According to DD-RSH-CAM, C13H10N4O5 [C2] has a calculated min. direct gap of 4.487 eV.
According to PBEsol, ZnCd3Te4 [R3m] has a conduction-band effective mass of 0.06 m_0.
At the PBEsol level, LiTiPb2O6 [I4/m] shows an average DOS within approximately ±0.2 eV of the Fermi level of 0.318 states/eV per atom.
According to r²SCAN, lithium pertechnetate [Cmcm] (lattice fixed to that of LiMnO4) has a photon energy at which the absorption coefficient reaches 10 μm⁻¹ of 3.640 eV, a 589 nm reflectivity of 16.74 %, a refractive index at 589 nm of 2.385, an extinction coefficient at 589 nm of 0.000, a refractive index at 193 nm of 2.679 and an extinction coefficient at 193 nm of 1.028.
According to LDA, KGaBr6 [P1] (-3% uniaxial strain along [001], other dimensions held) has a calculated Eg of 2.0 eV.
According to PBEsol, SnTi3 [Pm-3m] ((110) biaxial strain, ε = +2.4%) has an average DOS within approximately ±0.2 eV of the Fermi level of 1.502 states/eV per atom, an avg. Fermi velocity vF of 1.822 10⁵ m/s, an E_strain of 14.80 meV per atom and a mean in-plane stress (negative in compression) of 5.433 GPa.
At the HSE06 level, Ni2VZrSi4 [P4mm] shows a calculated Eg of 0.0 eV.
At the HSE06 level, Cd2Al3GaS8 [C2] shows a density of 3.276 g/cm³, an average nearest-neighbor distance of 2.301 Å, a unit-cell parameter a of 7.925 Å, a lattice parameter b of 10.20 Å, a c-axis length of 7.924 Å and a conventional unit cell angle β of 90.00 °.
According to r2SCAN+D3(BJ), C2H7N3O2 [P-1] has a conduction-band effective mass of 3.23 m_0.
At the rMS-RPBEl level, Bi2SnHf6 [P-62c] (remark: doubtful: it includes the strain energy of another functional's geometry) shows a formation energy of -0.2 eV atom⁻¹.
At the PBEsol+DMFT level, CsCl-type iron monosilicide ((111) biaxial strain, ε = +0.5%) shows a largest persistent d-electron local moment in the paramagnet of 0.100 μ_B, a maximum instantaneous local moment of a d shell of 1.554 μ_B and a quasiparticle mass enhancement factor m*/mb of 1.291.
According to rVV10, C8H8Br4 [P21/c] (at 1 GPa) has a hole conductivity effective mass (directional harmonic mean) of 1.355 m_0.
According to r²SCAN, Ni3Co4Ag [P3m1] ((0001) biaxial strain, ε = -0.75%) has a net magnetization of 1.1 μB per atom.
According to r²SCAN, Ca2MoO4 [I4/mmm] has a mean atomic volume of 13 Å³/atom.
According to LDA, Au3Sn4 [R-3m] (remark: doubtful: it includes the strain energy of another functional's geometry) has a formation energy of -0.1 eV atom⁻¹.
According to rev-vdW-DF2, InSbTe3 [Cm] has an average DOS within approximately ±0.4 eV of the Fermi level of 0.265 states/eV per atom and an energy relative to the Cmc21 ordering of 4.209 meV per atom.
According to PBEsol+SOC, MgHg3Te4 [R3m] (remark: doubtful: it includes the strain energy of another functional's geometry) has a formation energy of -0.3 eV atom⁻¹.
According to HSE06, Mo2TaB2 [P4/mbm] ((001) biaxial strain, ε = +2.4%) has a calculated Eg of 0.0 eV.
According to AM05, ZnCd2Se2Te [I-4m2] has a lowest optical phonon frequency at Γ (imaginary shown as negative) of 23.63 1/cm.
At the MGGAC level, Sc3B2N5 [I-4m2] shows a hole conductivity effective mass (directional harmonic mean) of 1.619 m_0.
At the optB88-vdW level, Sr2GeS3 [C2/c] (on the lattice of Sr2SnS3) shows a conduction-band effective mass of 0.75 m_0.
According to HSE12s, RuCu3Al4 [P4/mmm] has a mean atomic volume of 13 Å³/atom.
At the r²SCAN level, TaMoN [P4/nmm] (+1% uniaxial strain along [001]) shows a mean atomic volume of 12 Å³/atom. In the lab, unstrained TaMoN (P4/nmm) shows a volume of 12.34 Å³/atom (diffraction).
At the r²SCAN level, Pt8Sn [I4/mmm] shows a formation energy of -0.2 eV atom⁻¹.